Simulation summary

At the r2SCAN meta-GGA level, TaNiB<sub>2</sub> in Pnma, orthorhombic shows a volume of 9.5 Å^3/atom. As measured, it has a volume of 9.58 Å³/atom (diffraction).
At the r2SCAN meta-GGA level, SrV2F6 in C2/m shows a volume of 15.3 Å^3/atom.
According to r2SCAN meta-GGA, SrMn3O4 in I-42m has a volume of 13.4 Å^3/atom.
At the r2SCAN meta-GGA level, CsBiF<sub>6</sub> in R-3, rhombohedral shows a volume of 18.7 Å^3/atom. When it is measured, the volume is 18.78 Å³/atom (diffraction).
According to r2SCAN+rVV10, PbBiO<sub>2</sub>I in I4mm, tetragonal has a volume of 22.1 Å^3/atom.
At the r2SCAN meta-GGA level, LuNi4Cd in F-43m shows a volume of 13.7 Å^3/atom.
At the r2SCAN+rVV10 level, SrSnS<sub>2</sub> in P4<sub>1</sub>2<sub>1</sub>2, tetragonal shows a volume of 26.2 Å^3/atom.
According to r2SCAN meta-GGA, GdUPt<sub>2</sub> in Amm2, orthorhombic has a volume of 22.7 Å^3/atom.
According to r2SCAN+rVV10, Rb<sub>2</sub>Pt<sub>3</sub>Se<sub>4</sub> in R-3m, rhombohedral has a volume of 28.6 Å^3/atom.
According to HSE06 hybrid DFT, Li<sub>7</sub>AsF<sub>4</sub> in I4/mmm, tetragonal has a volume of 10.7 Å^3/atom.
According to HSE06+D3, paraelectric Sn<sub>2</sub>P<sub>2</sub>Se<sub>6</sub> has a volume of 23.9 Å^3/atom. When it is measured, the volume is 25.23 Å³/atom (diffraction).
According to r2SCAN+U, MgFeTi4O10 in Amm2 has a volume of 11.5 Å^3/atom.
According to r2SCAN meta-GGA, Ba<sub>3</sub>Fe<sub>2</sub>TiO<sub>9</sub> in P3m1, trigonal has a volume of 12.5 Å^3/atom.
According to r2SCAN+rVV10, CsAu<sub>2</sub>As in P4/nmm, tetragonal has a volume of 29.7 Å^3/atom.
According to r2SCAN meta-GGA, HfAs in Fm-3m, cubic has a volume of 19.7 Å^3/atom.
At the r2SCAN+rVV10 level, Tl<sub>2</sub>PbSnS<sub>4</sub> in P2<sub>1</sub>, monoclinic shows a volume of 27.0 Å^3/atom.
At the DFT-LDA level, YNi2Zn2 in I4/mmm shows a volume of 14.8 Å^3/atom.
According to r2SCAN meta-GGA, Li<sub>3</sub>Ga in Pmma, orthorhombic has a volume of 16.8 Å^3/atom.
According to r2SCAN meta-GGA, trigonal CsO12Se2Ta3 in P-3m1, No. 164 has a volume of 15.8 Å^3/atom. Experimentally, it has a volume of 15.47 Å³/atom (293 K, diffraction).
According to r2SCAN meta-GGA, Rh<sub>2</sub>O<sub>3</sub> in Fddd, orthorhombic has a volume of 11.7 Å^3/atom.
At the r2SCAN meta-GGA level, CeTi<sub>2</sub>O<sub>6</sub> in C2/c, monoclinic shows a volume of 11.8 Å^3/atom. Experimentally, it has a volume of 12.28 Å³/atom (diffraction).
At the r2SCAN+rVV10 level, HgBr<sub>2</sub> in Pnma, orthorhombic shows a volume of 31.3 Å^3/atom. In the lab, HgBr2 (Cmc21) shows a volume of 32.73 Å³/atom (diffraction).
At the DFT (PBE) level, Os<sub>4</sub>RhIr<sub>4</sub> in I4/mmm, tetragonal shows a volume of 14.4 Å^3/atom.
According to DFT (PBEsol), YCoSn in Pnma, orthorhombic has a volume of 19.5 Å^3/atom.
According to HSE06 hybrid DFT, ferroelectric LiNbO<sub>3</sub> has a volume of 10.5 Å^3/atom. When it is measured, the volume is 10.62 Å³/atom (293 K, diffraction).
At the r2SCAN meta-GGA level, LaBe<sub>2</sub>H<sub>7</sub> in R-3m, rhombohedral shows a volume of 10.9 Å^3/atom.
At the HSE06 hybrid DFT level, SrAlGeH in P3m1, trigonal shows a volume of 19.4 Å^3/atom.
According to PBE+U, Rb<sub>3</sub>CrO(CO<sub>3</sub>)<sub>2</sub> in Cmmm, orthorhombic has a volume of 15.8 Å^3/atom.
According to HSE06 hybrid DFT, LuAlO<sub>3</sub> in R-3c, rhombohedral has a volume of 9.9 Å^3/atom.
At the r2SCAN meta-GGA level, c-Zr<sub>3</sub>N<sub>4</sub> in I-43d, cubic shows a volume of 11.1 Å^3/atom. Experiment gives Zr3N4 (I-43d) a volume of 10.94 Å³/atom (diffraction).
At the r2SCAN meta-GGA level, Ru<sub>2</sub>CoSn in Fm-3m, cubic shows a volume of 14.8 Å^3/atom.
According to r2SCAN meta-GGA, LuAuIn in P-62m, hexagonal has a volume of 21.8 Å^3/atom.